{"formula": "SbSBr (antimony sulfobromide)", "sg": "Pnma, No. 62", "xc": "r2SCAN+rVV10", "atomic volume [Å³ per atom]": 26.8, "expt.": "volume 26.18 Å³/atom (diffraction)"}